- HfZr2C3 [P-3m1, no. 164], compare: mixture: RPBE GGA-RPBE atomic volume 13.10 Å³/atom, RPBE enthalpy of formation ΔHf at 0 K -0.836 eV per atom
- full-Heusler Ni2TiIn, compare: mixture: RPBE GGA-RPBE atomic volume 14.78 Å³/atom, RPBE enthalpy of formation ΔHf at 0 K -0.321 eV per atom [experiment: formation enthalpy = -114 kJ/mol (298 K, direct reaction calorimetry)]
- SrRh6As4 [P-6m2, no. 187], compare: mixture: RPBE GGA-RPBE atomic volume 16.50 Å³/atom, RPBE enthalpy of formation ΔHf at 0 K -0.563 eV per atom [experiment: volume = 15.66 Å³/atom (diffraction)]
- Mg3Rh2Cu [Cmmm, no. 65], compare: elements: RPBE GGA-RPBE atomic volume 15.75 Å³/atom, RPBE enthalpy of formation ΔHf at 0 K -0.385 eV per atom
- Ta4AlC3 [P6_3/mmc, no. 194], compare: mixture: RPBE GGA-RPBE atomic volume 13.10 Å³/atom, RPBE enthalpy of formation ΔHf at 0 K -0.555 eV per atom [experiment: volume = 12.64 Å³/atom (293 K, diffraction)]
- Sb(SH)S [Pnma, no. 62], compare: mixture: RPBE GGA-RPBE atomic volume 30.03 Å³/atom, RPBE enthalpy of formation ΔHf at 0 K -0.198 eV per atom
- PdAu3 [I4/mmm, no. 139], compare: elements: RPBE GGA-RPBE atomic volume 17.74 Å³/atom, RPBE enthalpy of formation ΔHf at 0 K -0.079 eV per atom [experiment: PdAu3 (alloy, Fm-3m): formation enthalpy = -32 kJ/mol (298 K, direct reaction calorimetry)]
- Ca4Al2Si2O11 [C2], compare: mixture: RPBE GGA-RPBE atomic volume 11.48 Å³/atom, RPBE enthalpy of formation ΔHf at 0 K -2.792 eV per atom
- AlB2-type BaGa2 [P6/mmm], compare: elements: RPBE GGA-RPBE atomic volume 30.77 Å³/atom, RPBE enthalpy of formation ΔHf at 0 K -0.472 eV per atom
- K3OBr [Pm-3m, no. 221], compare: mixture: RPBE GGA-RPBE atomic volume 31.67 Å³/atom, RPBE enthalpy of formation ΔHf at 0 K -1.260 eV per atom